We ran AMSET without the carriers' screening of phonons (r²SCAN's bands fitted to HSE06's, with spin-orbit coupling) on thortveitite-type In2Ge2O7 and found that its AMSET-calculated electron mobility μe at 900 K is 7 cm2/V·s, its n-type PF_max at 900 K calculated with AMSET is 1.4 μW/(cm K²), its thermoelectric power from AMSET for 10¹⁹ electrons/cm³ at 900 K is -282 μV/K, its zT_max (n-type, 900 K, assumed κ_lat) is 0.11, its AMSET-calculated n-type mobility at 900 K along the axis with the second-highest mobility is 7 cm2/V·s and its polar optical phonon scattering rate of electrons in the pure crystal at 900 K is 846.7 per ps.
When the (11-20) surface of LuInO3 in P63cm is calculated with DFT-r2SCAN, the ionization energy is 5.95 eV.
We ran DFT-HSE06 on CuSbS in Pnma and found that its calculated band gap is 0.58 eV.
When the Ta-W compound Ta5W3 in P4/mmm is calculated with r²SCAN+rVV10, for the best-conducting or the mean polarisation (remark: above a zero of ε1 at 1.70 eV that is too damped to count), the lowest plasmon excitation energy (polarization-averaged or polarized along the best-conducting direction) is 23.66 eV.
When Hf5BSb3 in P6_3/mcm is calculated with DFT-r2SCAN, the E_f is -0.68 eV per atom.
When the (10-1) surface plane of CaAl2O4 (calcium aluminum oxide) in P2_1 is calculated with DFT-r2SCAN, the specific surface energy is 1.17 J/m2.
We ran DFT-r2SCAN on Mg3Al14O24 (magnesium aluminum oxide) in Cm and found that its first-step mass uptake from ice is 8.6 %.
As measured, ZrO2 (P21/c) has a smallest direct gap of 5.3 eV (monoclinic, electron energy loss spectroscopy). We ran DFT-HSE06 on monoclinic ZrO2 and found that its calculated minimum direct band gap is 5.26 eV.
In experiments on HfO2 (P21/c), the formation enthalpy is -1145 kJ/mol, or -3.955 eV/atom (298 K, Barin thermochemical tables). We ran DFT-r2SCAN on monoclinic HfO2 and found that its E_f is -3.80 eV per atom.
When Sr2RhO3 in Immm is calculated with DFT-r2SCAN, the crystal density is 6.02 g cm⁻³, the E_hull (compound itself excluded from the hull) is 14 meV atom⁻¹ and the E_coh per atom is 5.20 eV per atom.
When La2CdN (lanthanum cadmium nitride) in Cmcm is calculated with DFT-r2SCAN, the K0 is 63 GPa.
We ran r²SCAN+rVV10 on BiPtSbO6 in P-31c and found that its average volume per atom is 13.2 Å^3/atom.